Computed values

Formula, Symmetry, Case, Functional, Remark, Result, measured
Be₂Cd₂SeTe₃, Amm2, -, GGA-PBEsol, without LO-TO splitting, highest Γ-point phonon frequency 463 cm^-1, -
VNb₂CN₂, Amm2, -, PET-OMat-S (machine-learned potential), -, volume 10.5 Å³/atom, -
NaO₂Cl, C2/c, -, r2SCAN+D3(BJ), without LO-TO splitting, highest Γ-point phonon frequency 845 cm^-1, -
cubic perovskite BaTiO₃, -, -, GGA-PBEsol, -, volume 12.5 Å³/atom, volume = 12.86 Å³/atom (diffraction)
ScAgSe₂, C2/m, -, r2SCANh, -, theoretical lowest direct bandgap 2.131 eV, -
BaPt₃Ni₂, P6/mmm, -, HSE, -, DOS near E_F (about ±0.2 eV) 0.617 states/eV per atom, -
TiSi₃C₄, P3m1, -, GAM, -, "minimum optical phonon frequency ω_min at the Γ point (imaginary modes negative) 126.0 cm^-1; relative permittivity ε_r (electronic contribution, averaged over directions) 9.392; static refractive index n(0) averaged over directions 3.065", -
CdY₃N, Pmmm, -, r²SCAN, -, formation energy from the elements -0.89 eV per atom, -
Ru₃Sn₂Si, Cmmm, -, r²SCAN, -, formation energy from the elements -0.16 eV per atom, -
W₃Mo₆MnCr₂, Imm2, -, r²SCAN, -, DOS near E_F (about ±0.4 eV) 0.643 states/eV per atom; highest zone-center phonon frequency of the computed cell 287.1 cm^-1; mixing energy relative to WMo₂Cr and WMo₂Mn in the F4̄3m structure -6.195 meV/atom, -
PdSi₂P₃, Imm2, in the NiSi₂P₃ lattice, PBEsol+DMFT, -, highest long-lived on-site d-electron moment in the paramagnetic (PM) phase 0.016 μB; max. instantaneous d moment 0.752 μB; quasiparticle mass enhancement factor m*/m_b 1.020, -
PdSe2, Pa-3, -, r²SCAN, -, volume 20.2 Å³/atom, PdSe2 (Pbca): volume = 21.20 Å³/atom (diffraction)